When AuTa (P4/mmm) is calculated with SCAN, the N(E) within ~0.2 eV of EF is 0.578 states/eV per atom and the average vF is 7.016 10⁵ m/s.
We ran DFT-PBEsol on MoN (P6_3/mmc) and found that its N(E) within ~0.2 eV of EF is 0.376 states/eV per atom, its Voigt–Reuss–Hill shear modulus is 227.6 GPa, its VRH Young's modulus is 569.8 GPa, its single-crystal elastic constant C11 is 640.3 GPa, its single-crystal elastic constant C12 is 233.3 GPa and its single-crystal elastic constant C13 is 227.1 GPa. In experiments on MoN (P63mc), the shear modulus is 190 GPa (ultrasonic sound velocities).
When Hf3Ti2In3 (Immm) is calculated with optB88-vdW, the N(E) within ~0.2 eV of EF is 0.822 states/eV per atom.
When Cu4STe3 (P4mm) (keeping the Fe4STe3 lattice) is calculated with TPSS, the N(E) within ~0.2 eV of EF is 0.551 states/eV per atom.
We ran mBEEF on VHg (P21/m) (on the lattice of VAu) (remark: doubtful) and found that its N(E) within ~0.2 eV of EF is 0.665 states/eV per atom and its average vF is 3.838 10⁵ m/s.
When Zn2Ni2NbTi (P-3m1) ((0001) biaxial strain, ε∥ = +1.5%, ε⊥ = 0) is calculated with HLE17, the N(E) within ~0.2 eV of EF is 0.681 states/eV per atom.
When CdPt6Sc (P4/mmm) (keeping the ScPt6Zn lattice) is calculated with r²SCAN+SOC, the N(E) within ~0.2 eV of EF is 0.757 states/eV per atom.
When Ti6GeSb (Pm-3) is calculated with OFR2, the N(E) within ~0.2 eV of EF is 1.538 states/eV per atom.
When CaYB2S6 (R-3) is calculated with BLYP (remark: doubtful: the average over energy may be far from the value at the Fermi level itself, and can even change the other way), the N(E) within ~0.2 eV of EF is 0.744 states/eV per atom.
We ran DFT (LDA) on BaVO3 (Pm-3m) and found that its N(E) within ~0.2 eV of EF is 0.345 states/eV per atom and its spin polarization near EF is 7.10 %.
When Ga4NP2Sb (Pmm2) is calculated with DFT-r2SCAN, the N(E) within ~0.2 eV of EF is 0.126 states/eV per atom.
When Al3CuPtNi (Pmm2) is calculated with DFT (LDA), the N(E) within ~0.2 eV of EF is 0.431 states/eV per atom.
When SnHf2Se3Te3 (P3m1) is calculated with HSE06+D3(BJ) (remark: doubtful: the average over energy may be far from the value at the Fermi level itself, and can even change the other way), the N(E) within ~0.2 eV of EF is 0.108 states/eV per atom.
We ran HSE12s on Cu4Mg4CaSr (P-1) and found that its N(E) within ~0.2 eV of EF is 0.427 states/eV per atom.
When Ce2Se2BrCl (P-4m2) is calculated with OFR2 (remark: doubtful: the average over energy may be far from the value at the Fermi level itself, and can even change the other way), the N(E) within ~0.2 eV of EF is 1.748 states/eV per atom.
When Ti3NiTe6 (R-3) is calculated with r²SCAN+rVV10, the N(E) within ~0.2 eV of EF is 0.547 states/eV per atom.
We ran DFT-PBEsol on IrPt5 (C2/m) (at 16 GPa) and found that its N(E) within ~0.2 eV of EF is 1.448 states/eV per atom, its Voigt–Reuss–Hill shear modulus is 117.4 GPa, its VRH Young's modulus is 319.9 GPa, its Poisson's ratio (Voigt–Reuss–Hill average) is 0.362, its longitudinal wave velocity of the polycrystalline aggregate is 4.879 km/s and its polycrystalline transverse sound velocity is 2.271 km/s.
We ran DFT-HSE06 on CrTi7 (I4/mmm) and found that its N(E) within ~0.2 eV of EF is 1.185 states/eV per atom.
When Ti2MgC (R-3m) (shear strain of +5.4% between the [11-20] and [0001] directions) is calculated with vdW-DF-cx, the N(E) within ~0.2 eV of EF is 0.472 states/eV per atom and the average vF is 2.922 10⁵ m/s.
When Cu2RhTi (I4/mmm) (under uniaxial strain of +1.5% in the [100] direction) is calculated with r²SCAN-L, the N(E) within ~0.2 eV of EF is 0.430 states/eV per atom and the average vF is 3.710 10⁵ m/s.
We ran vdW-DF-cx on ZnIr3Nb2 (P4/mmm) and found that its N(E) within ~0.2 eV of EF is 0.722 states/eV per atom.
When Pt2Ta3ZrGe4 (Cm) (under uniaxial strain of +1% in the [001] direction) is calculated with vdW-DF2, the N(E) within ~0.2 eV of EF is 0.377 states/eV per atom.
When Ru2Ge (P-62m) is calculated with HISS+SOC, the N(E) within ~0.2 eV of EF is 0.252 states/eV per atom.
When Mn4SSe3 (Amm2) (on the lattice of Zn4SSe3) is calculated with DFT-r2SCAN, the N(E) within ~0.2 eV of EF is 0.183 states/eV per atom, the spin polarization near EF is -53.73 % and the largest on-site spin moment is 4.429 Bohr magnetons.
We ran DFT-r2SCAN on MoW4Nb3 (P4/mmm) (under uniaxial strain of -2% in the [110] direction) and found that its N(E) within ~0.2 eV of EF is 0.456 states/eV per atom, its E_strain is 5.221 meV/atom and its uniaxial tensile stress (negative in compression) is -5.025 GPa.
When In3AgAu3Pd2 (P-62m) (5 GPa) is calculated with revTPSS, the N(E) within ~0.2 eV of EF is 0.311 states/eV per atom.
We ran HSE03 on Fe2MnPdNi4 (P4/mmm) and found that its N(E) within ~0.2 eV of EF is 0.449 states/eV per atom, its spin polarization near EF is -49.80 % and its largest on-site spin moment is 3.746 Bohr magnetons.
We ran r²SCAN+rVV10 on Rh7Au (Fm-3m) (under uniaxial strain of +1.2% in the [110] direction) and found that its N(E) within ~0.2 eV of EF is 1.580 states/eV per atom, its E_strain is 2.073 meV/atom and its uniaxial tensile stress (negative in compression) is 3.896 GPa.
When Sn4AuCo2 (R-3m) (2.5 GPa) is calculated with DFT-r2SCAN, the N(E) within ~0.2 eV of EF is 0.465 states/eV per atom.
We ran DFT-PBEsol on PdPt2IrSi4 (Pm) ((010) plane strained biaxially by -1%) and found that its N(E) within ~0.2 eV of EF is 0.230 states/eV per atom, its E_strain is 2.294 meV/atom and its mean in-plane normal stress in the tension-positive convention is -2.556 GPa.
When Fe2RuCr (P4/mmm) is calculated with BEEF-vdW (remark: doubtful), the N(E) within ~0.2 eV of EF is 1.211 states/eV per atom, the average vF is 3.049 10⁵ m/s, the spin polarization near EF is -23.15 % and the largest on-site spin moment is 2.137 Bohr magnetons.
When AlAu5 (P4/mmm) ((001) plane strained biaxially by +0.8%) is calculated with r²SCAN+D3(BJ), the N(E) within ~0.2 eV of EF is 0.279 states/eV per atom.